## orthorhombic CsVTe$_{3}$ (C222$_{1}$, no. 20), on the lattice of CsVSe3
hybrid DFT (HSE06) results
theoretical band gap: 0.00 eV

## tetragonal SrCu$_{2}$In$_{2}$ (I4/mmm, no. 139)
BEEF-vdW results
electronic DOS in a window of about ±0.2 eV centered on the Fermi energy: 0.527 states/eV per atom

## rhombohedral ordered Ge$_{0.25}$Si$_{0.75}$ (R3m, no. 160), -0.8% biaxial strain in the (0001) plane
PBEsol on HSE06 bands + spin-orbit coupling results
remark: doubtful
μ$_{h}$ (300 K, directional average): 1749 cm² V⁻¹ s⁻¹
average hole drift mobility in the plane of strain at 300 K: 2320 cm² V⁻¹ s⁻¹
component of the hole mobility tensor normal to the strained plane at 300 K: 607.1 cm² V⁻¹ s⁻¹

## orthorhombic LuGaTe$_{3}$ (Cmc2$_{1}$, no. 36)
r2SCAN+D3(BJ) results
frequency of the lowest Γ-point optical mode (negative values denote imaginary frequencies): 26.78 cm-1

## trigonal Ga$_{2}$AlN$_{2}$As (P3m1, no. 156)
DFT-PBEsol results
remark: without LO-TO splitting
maximum zone-center phonon frequency (no LO-TO splitting): 642 cm-1

## trigonal Na$_{2}$TeF$_{6}$ (P$\bar{3}$1m, no. 162)
TASK results
electron band mass: 1.79 mₑ

## MgZn2S3 (P-4m2)
hybrid DFT (HSE06) results
theoretical band gap: 3.62 eV

## rhombohedral CuGeSbTe (R3m, no. 160), +1.2% shear strain between [0001] and [11-20]
DFT (r2SCAN) results
remark: without LO-TO splitting
maximum zone-center phonon frequency (no LO-TO splitting): 237 cm-1

## orthorhombic Nb$_{2}$PdSi$_{2}$ (Immm, no. 71)
r2SCAN+SOC results
electronic DOS in a window of about ±0.2 eV centered on the Fermi energy: 0.304 states/eV per atom

## Ti3Ga (Pm-3n)
MS-B86bl results
volume per atom: 16.4 Å³ per atom
experimental value: Ti3Ga (P63/mmc): volume 16.54 Å³/atom (diffraction)

## orthorhombic AuCu$_{2}$Zn (Pmmm, no. 47)
PET-MAD-S 1.6 (machine-learned potential) results
formation energy from the elements: -0.09 eV/atom

## rhombohedral ordered Rb$_{2}$Se$_{0.5}$Te$_{0.5}$ (R$\bar{3}$m, no. 166)
PET-OMat-S+D3(BJ) (machine-learned potential) results
modulus of rigidity (Hill average): 5.83 GPa
Hill-averaged Young's modulus: 15.35 GPa
stiffness matrix element C11: 21.17 GPa
stiffness matrix element C12: 9.97 GPa
stiffness matrix element C13: 10.53 GPa
stiffness matrix element C33: 21.16 GPa

## orthorhombic Rb$_{2}$Li$_{2}$MgZnSe$_{4}$ (C222, no. 21)
MACE-MPA-0+D3(BJ) (machine-learned potential) results
formation energy from the elements: -1.22 eV/atom

## γ-tungsten(VI) oxide, -1% uniaxial strain along [100]
r2SCAN+rVV10 results
energy relative to the unstrained structure: -2.340 meV/atom
uniaxial tensile stress (negative in compression): -0.405 GPa

## double perovskite NaLa$_{2}$TaO$_{6}$
DFT-PBEsol results
frequency of the lowest Γ-point optical mode (negative values denote imaginary frequencies): 58.76 cm-1
mean electronic dielectric constant ε$_{∞}$: 4.563
directionally averaged long-wavelength refractive index: 2.136

## hexagonal MgSmZn (P$\bar{6}$2m, no. 189)
PET-OMat-S (machine-learned potential) results
frequency of the lowest Γ-point optical mode (negative values denote imaginary frequencies): 68.16 cm-1

## SrYAgSe3 (Cmcm)
PET-OMAD-S (machine-learned potential) results
modulus of rigidity (Hill average): 13.60 GPa
Hill-averaged Young's modulus: 37.23 GPa
ν$_{VRH}$: 0.369
longitudinal wave speed c$_{L}$ in a polycrystal: 3.338 km s⁻¹
v$_{t}$ (polycrystal): 1.523 km s⁻¹
Debye characteristic temperature from elastic data: 175.7 K

## orthorhombic Hf$_{3}$NbCN$_{3}$ (Pmmm, no. 47), on the lattice of Hf3ZrCN3
DFT (LDA) results
electronic DOS in a window of about ±0.2 eV centered on the Fermi energy: 0.302 states/eV per atom

## tetragonal In$_{3}$CuCl$_{4}$ (I$\bar{4}$2m, no. 121)
DFT-PBEsol results
remark: without LO-TO splitting
maximum zone-center phonon frequency (no LO-TO splitting): 235 cm-1

## Rh3Al (P4/mbm)
HSE12s results
theoretical band gap: 0.00 eV

## orthorhombic CaSc$_{2}$PdPt (Cmcm, no. 63)
PET-MAD-S 1.6 (machine-learned potential) results
frequency of the lowest Γ-point optical mode (negative values denote imaginary frequencies): 46.45 cm-1

## monoclinic calcium metatantalate (CaTa$_{2}$O$_{6}$) (C2/m, no. 12)
hybrid DFT (HSE06) results
theoretical band gap: 5.87 eV
experimental value: CaTa2O6 (phase not stated): band gap 4.0 eV

## SrYAgS2Se (Cmcm)
PET-OMAD-S (machine-learned potential) results
volume per atom: 23.3 Å³ per atom

## triclinic ordered Mo$_{0.75}$W$_{0.25}$O$_{3}$ (P1, no. 1)
HISS+SOC results
volume per atom: 13.5 Å³ per atom

## trigonal Rb$_{2}$LiIrBr$_{6}$ (P$\bar{3}$m1, no. 164), on the lattice of Cs2LiIrBr6
DFT-PBEsol results
remark: without LO-TO splitting
maximum zone-center phonon frequency (no LO-TO splitting): 271 cm-1

## tetragonal CaTi$_{2}$Au$_{3}$ (P4/mmm, no. 123)
DFT (r2SCAN) results
remark: doubtful
volume per atom: 19.1 Å³ per atom

## rhombohedral HgGa$_{4}$Sb$_{4}$Te (R3m, no. 160), +2% uniaxial strain along [11-20]
B3PW91 results
theoretical band gap: 0.55 eV

## tetragonal Ca$_{3}$ZnN$_{2}$O (P4/mmm, no. 123)
DFT (r2SCAN) results
average lattice thermal conductivity at 300 K: 9.474 W/(m K)
in-plane (⊥ c) lattice thermal conductivity at 300 K: 9.369 W/(m K)
lattice thermal conductivity in the c direction at 300 K: 9.682 W/(m K)
average κ$_{L}$ at 300 K (isotopically pure): 9.906 W/(m K)

## orthorhombic TiAgZnAl (Pmmm, no. 47)
BLYP results
volume per atom: 17.0 Å³ per atom

## monoclinic calcium diphosphate (Ca$_{2}$P$_{2}$O$_{7}$) (C2/m, no. 12)
PET-OMat-S (machine-learned potential) results
remark: without LO-TO splitting
maximum zone-center phonon frequency (no LO-TO splitting): 1051 cm-1

## ZrTiGe2 (P2/m)
DFT (r2SCAN) results
formation energy from the elements: -0.56 eV/atom

## orthorhombic Sr$_{2}$MgBi$_{2}$ (Cmc2$_{1}$, no. 36)
DFT-PBEsol results
electron band mass: 0.05 mₑ